o-HfO2 (Pca2_1), -1% strain applied along the [010] axis by DD-RSH-CAM → calculated Eg (direct) 7.261 eV [experiment: unstrained HfO2 (phase not stated): smallest direct gap 5.9 eV]
SiP (R-3m), at 3 GPa by revPBE0 → calculated Eg (direct) 3.222 eV [experiment: SiP (Cmc21) at ambient pressure: band gap 1.71 eV]
AlB2As3 (I-4m2), under 10 GPa pressure by HSE → calculated Eg (direct) 1.341 eV
Ga3AlN3As (R3m) by HSE → calculated Eg (direct) 0.369 eV
AgBiSBr2 (Cmcm) by GGA-PBEsol → calculated Eg (direct) 0.457 eV
KHg2AlS4 (I222), at 1 GPa by HSE → calculated Eg (direct) 2.928 eV
SnSi5C6 (Pmm2) by DFT-LDA → calculated Eg (direct) 0.963 eV
SiN2 (Pa-3), +2% uniaxial strain along [111] by WC → calculated Eg (direct) 5.442 eV
hexagonal Y2O3 (P-3m1) by HSE → calculated Eg (direct) 5.950 eV [experiment: Y2O3 (cubic, Ia-3): band gap 5.6 eV]
HfMo2O8 (P-3m1) by GGA-PBEsol → calculated Eg (direct) 3.406 eV
MgTlAs (P4/nmm), cell parameters taken from MgTlSb by HSE → calculated Eg (direct) 0.282 eV
PbCdBr2I2 (C2/m) by DFT-LDA → calculated Eg (direct) 2.581 eV
WCl6 (R-3), under 2 GPa pressure by revM11 → calculated Eg (direct) 7.426 eV
Y2ZnGeN4 (I-4) by B1WC → calculated Eg (direct) 3.303 eV
Na6OTe2 (Fm-3m) by DD-r²SCANH → calculated Eg (direct) 2.413 eV
2H-WSe2 (P6_3/mmc), +2.25% [1-100]/[11-20] shear strain by GFN1-xTB (tight binding) → calculated Eg (direct) 1.960 eV [experiment: WSe2 (P63/mmc): smallest direct gap 1.69 eV (as the energy of the A exciton, extrapolated to 0 K, by reflectance contrast spectroscopy, on a flake 20 nm thick)]
Li4HgP2 (R-3m) by PBE0 → calculated Eg (direct) 2.829 eV
ordered In0.2Ga0.8As (I-4m2), cell parameters taken from InGa4P5 by HSE → calculated Eg (direct) 1.749 eV [experiment: In0.2Ga0.8As (alloy, F-43m): band gap 1.13 eV (film, 300 K, direct, epitaxial single crystal on (100) GaAs, n = 1e17 to 1e18 cm-3, electroreflectance)]
Cs3K2AgSb2 (R-3m) by TPSSh → calculated Eg (direct) 1.888 eV
Ca3GeO (Imma), +0.75% biaxial strain in the (001) plane by HSE → calculated Eg (direct) 0.604 eV, energy difference ΔE with respect to the unstrained lattice 1.061 meV atom⁻¹, average in-plane stress (tensile positive) 1.058 GPa [experiment: unstrained Ca3GeO (Imma): band gap 0.8 eV (powder, diffuse reflectance)]
HgCN2 (P2_1/c), +2.4% strain applied along the [001] axis by rVV10 → calculated Eg (direct) 1.834 eV
In4Al3P6As (Cm), on the lattice of In4Al3P6Sb by HSE → calculated Eg (direct) 1.998 eV
CuIn3Sb2Te2 (P-4m2) by HSE → calculated Eg (direct) 0.541 eV
SrAl2Te4 (P4/nbm), -1% biaxial strain in the (110) plane by MN15 → calculated Eg (direct) 3.513 eV
Na2LiRhCl6 (R3), +0.8% strain applied along the [0001] axis by DD-r²SCANH → calculated Eg (direct) 5.669 eV
CaMg2Bi2 (P-3m1), at 1 GPa by HSE → calculated Eg (direct) 1.178 eV
As2S3 (C2/m) by MS0 → calculated Eg (direct) 1.241 eV [experiment: As2S3 (phase not stated): smallest direct gap 2.8 eV (single crystal, absorption)]
Cd3S2Se (Imm2) by HISS → calculated Eg (direct) 2.271 eV
smithsonite (ZnCO3) (R-3c), -1% isotropic strain within the (11-20) plane by PBEsol+U → calculated Eg (direct) 5.035 eV
CdB2SiO6 (R-3) by SCAN+rVV10 → calculated Eg (direct) 5.196 eV
Y4Te3S4 (C2/m) by HSE → calculated Eg (direct) 2.186 eV
Li4RaSb2 (R-3m), +1% biaxial strain in the (0001) plane by HSEsol → calculated Eg (direct) 1.618 eV, energy difference ΔE with respect to the unstrained lattice 1.292 meV atom⁻¹, average in-plane stress (tensile positive) 0.803 GPa